ordered GaP0.25As0.5Sb0.25 (I-4), -1% [110] uniaxial strain by LC-ωPBE → computed band gap 5.61 eV
ordered GeS0.5Se0.25Te0.25 (Cm) by PBEsol → computed smallest direct gap 0.306 eV
Ti8Mo2NiPt (I4/mmm) by r2SCAN → density 7.313 g/cm³, mean distance to the nearest neighbour 2.687 Å, lattice constant a 4.447 Å, lattice constant c 19.02 Å, mean distance from Ni to its 8 nearest neighbours 2.686 Å, mean distance from Pt to its 8 nearest neighbours 2.686 Å
MoCu2Au2 (P-3m1) by PBEsol → bulk modulus 182 GPa
Ba2YAg5S6 (C2/m), +1% equibiaxial strain in (010), other strain components zero by PBEsol → mean distance to the nearest neighbour 2.607 Å, shortest distance from S to its first shell of neighbours 2.380 Å, longest distance from S to its first shell of neighbours 3.259 Å
low cristobalite (silica), -1% (100) biaxial strain by PBEsol (remark: without LO-TO splitting) → highest zone-center phonon 1182 cm-1 [measured: unstrained SiO2 (P41212): highest zone-centre phonon = 1196 cm⁻¹ (powder, infrared spectroscopy)]
Lu2Sc2InN5 (R3m) by r2SCAN → density 8.368 g/cm³, mean distance to the nearest neighbour 2.303 Å, lattice constant a 3.284 Å, lattice constant c 39.82 Å, mean distance from the Lu site to its 6 nearest neighbours 2.338 Å
Au3Zn (P63/mmc) by PBEsol (remark: without LO-TO splitting) → highest zone-center phonon 166 cm-1